formula; symmetry; system; method; remark; result; measured
cubic LuCu2Li; No. 225; -; PBEsol; -; volume 16.1 Å³ per atom; -
In6WO12; R-3; -0.5% uniaxial strain along [1-100]; SevenNet-l3i5+D3(BJ) (machine-learned potential); -; volume 12.6 Å³ per atom; unstrained In6WO12 (R-3): volume 12.19 Å³/atom (diffraction)
tetragonal Mn3Co2Ni; No. 123; -; PBE; -; magnetic moment 2.15 μB per atom; -
Al; -; -; EAM (force field); -; volume 16.6 Å³ per atom; volume 16.60 Å³/atom (diffraction)
rhombohedral AgCrS2; No. 160; +2% biaxial (0001) strain at constant perpendicular cell length; PBE+U; -; "largest spin moment on one atom 3.330 μB; energy relative to the unstrained cell 6.564 meV/atom; mean in-plane stress, positive in tension 2.744 GPa"; unstrained AgCrS2 (R3m): ordered moment 2.66 μB (for Cr, 1.5 K, neutron powder diffraction)
cubic Mg3CdS4; No. 221; -; PET-OMat-S (machine-learned potential); -; volume 18.7 Å³ per atom; -
tetragonal PrNi4Ge2; No. 136; -; PBE; -; "lattice constant a 7.436 Å; lattice constant c 3.759 Å"; -
ThPt2Ge2; P4/nmm; +1% biaxial strain in the (001) plane; r²SCAN+D3(BJ); -; "density of states within about 0.2 eV of the Fermi level 0.354 states/eV per atom; mean in-plane stress, positive in tension 1.702 GPa"; -
tetragonal TiAu2; No. 139; -; PBEsol; -; "density of states within about 0.2 eV of the Fermi level 0.607 states/eV per atom; mean Fermi velocity 2.049 10⁵ m/s; spin polarisation near the Fermi level 31.93 %; largest spin moment on one atom 0.227 μB; Drude plasma energy (mean over directions) 2.274 eV; Drude plasma energy (in the basal plane) 2.482 eV"; -
LuYO3; P3m1; on the lattice of LaYO3; WC; -; electron effective mass 0.36 electron masses; -
monoclinic CsO3Cl; No. 11; -; PBEsol; -; volume 22.1 Å³ per atom; CsO3Cl (R3m): volume 19.67 Å³/atom (298 K, diffraction)
MoSeTe; -; ultrathin sheet; r²SCAN; without LO-TO splitting; highest zone-center phonon 324 cm⁻¹; -
orthorhombic CdAl2O4; No. 62; -; MACE-MPA-0 (machine-learned potential); -; "shear modulus (Hill average) 54.05 GPa; Young's modulus (Hill average) 145.4 GPa; Poisson's ratio (Hill average) 0.345; longitudinal speed of sound in a polycrystal 6.725 km/s; transverse speed of sound in a polycrystal 3.273 km/s; elastic Debye temperature 494.8 K"; -
orthorhombic VTa2NbO8; No. 65; -; PBEsol; -; volume 11.4 Å³ per atom; -
monoclinic MoReP2Cl2; No. 8; ε_biax = -4.5% in the (100) plane; PBE+D3(BJ); -; "lattice constant a 12.90 Å; lattice constant b 3.009 Å; lattice constant c 5.158 Å; density 6.967 g/cm³; mean distance to the nearest neighbour 2.390 Å; shortest distance from Mo to its first shell of neighbours 2.393 Å"; -
trigonal In2AlP2As; No. 156; -; PBEsol; -; "elastic constant C33 131.8 GPa; elastic constant C44 29.78 GPa; Poisson's ratio (Hill average) 0.287; Vickers hardness (empirical estimate) 5.129 GPa; longitudinal speed of sound in a polycrystal 5.056 km/s; transverse speed of sound in a polycrystal 2.765 km/s"; -